Computed values

Sn2GeSe6 (P-31m), 2D sheet, 1 layer thick; r2SCAN+D3(BJ); cleaving energy 0.3 J/m²
Al3Ga3P2As4 (Cm), mercury substituting for aluminum (next to 4 As), Hg doping level: 16.7%; PBE; cell length a 13.37 Å; unit cell dimension b 3.985 Å; c-axis lattice parameter 11.49 Å; mean dopant–neighbour distance over the 4 closest atoms 2.628 Å; relative variation of the volume per atom 1.712 %
half-Heusler NiMnSb (F-43m), (110) surface, 4.1 Å film; SevenNet-l3i5 (machine-learned potential); surface energy σ 1.4 J/m²
InLiO2 (I41/amd), magnesium substituting for lithium, Mg doping level: 25%; AM05; computed largest E_g near the Fermi energy 1.441 eV; computed highest occupied to lowest unoccupied eigenvalue gap 0.000 eV; vs measured: InLiO2 (I41/amd): optical gap = 4.0 eV (from a Tauc plot, at an unstated temperature, by diffuse reflectance, on a powder)